ErCsS2 (R-3m, #166) by HSE06 -> maximum site-projected spin moment 2.964 Bohr magnetons
antiperovskite SnSr3O by r2SCAN -> a 5.146 Å, volumetric mass density 4.844 g/cm3, mean nearest-neighbor separation 2.786 Å, mean Sr–neighbor distance (2 nearest neighbors) 2.573 Å [observed: a = 5.137 Å (300 K, synchrotron powder XRD), density = 4.78 g/cm³ (perovskite type)]
CVMo (P-3m1), 4 + 4 superlattice by r2SCAN -> ΔHf -0.35 eV/atom
Ti2CdSi (R-3m, #166) by PET-OMAD-S (machine-learned potential) -> bulk modulus B 81 GPa
IrGe (Pnma, #62) by LAK (remark: doubtful) -> refractive index n (λ = 589 nm) 3.570
SnCu2MgSe2S2 (P222, #16), 2 + 2 superlattice by PBEsol -> ΔHf -0.55 eV/atom
Fe6SiGe (Pm-3), 1 + 1 superlattice by HSE06 -> calculated bandgap energy 0.00 eV
K2AlInSb2 (Cm), 3 + 3 superlattice by r2SCAN -> ΔHf -0.46 eV/atom